First-principles data

compound & space group & case & functional & V/N [Å3/atom] & measured \\
\hline
CrMnPt6 & P4/mmm & -1% biaxial strain in the (110) plane & r²SCAN & 14.8 & - \\
rock-salt SnTe & - & +1.5% strain applied along the [111] axis & PBEsol & 31.0 & unstrained SnTe (Fm-3m): volume 31.11 Å³/atom (diffraction) \\
tetragonal Au3Mg & I4/mmm, no. 139 & -1% strain applied along the [001] axis & HSE06 & 17.4 & unstrained Au3Mg (Cmcm): volume 16.92 Å³/atom (diffraction) \\
Ti2HfVN4 & R3m & -1.5% biaxial strain in the (0001) plane & mBEEF & 9.6 & - \\
cubic YAgCuGa & F-43m, no. 216 & - & PBEsol & 17.6 & - \\
RuSn2 & P4/mmm & - & PBEsol & 20.2 & RuSn2 (I4/mcm): volume 19.37 Å³/atom (diffraction) \\
monoclinic IrAuS4 & P2/m, no. 10 & - & PBEsol & 18.2 & - \\
Nb5Se3S & Cm & - & r²SCAN & 18.5 & - \\
monoclinic ordered Sn0.5Ge0.5Se & C2/m, no. 12 & -2% strain applied along the [0001] axis & PBEsol & 23.6 & - \\
3R-AgInO2 & - & -1% isotropic strain within the (11-20) plane & GAM & 15.7 & unstrained AgInO2 (R-3m): volume 14.63 Å³/atom (diffraction) \\
tetragonal LuZrBi & P4/nmm, no. 129 & - & PBEsol & 24.8 & - \\
trigonal PbBPO5 & P3_121, no. 152 & +2.4% isotropic strain within the (10-10) plane & PET-OMat-S (machine-learned potential) & 12.7 & unstrained PbBPO5 (P3121): volume 11.55 Å³/atom (diffraction) \\
HfPdAgAl & F-43m & - & PBEsol & 16.6 & - \\
trigonal SrNb2O6 & P-31m, no. 162 & -0.8% isotropic strain within the (0001) plane & r²SCAN & 14.3 & unstrained SrNb2O6 (P21/c): volume 13.18 Å³/atom (diffraction) \\
Al3B2As5 & Imm2 & - & PET-OMAD-S (machine-learned potential) & 18.9 & - \\
rhombohedral ordered Hg0.6Zn0.4S & R3m, no. 160 & - & r²SCAN & 23.4 & - \\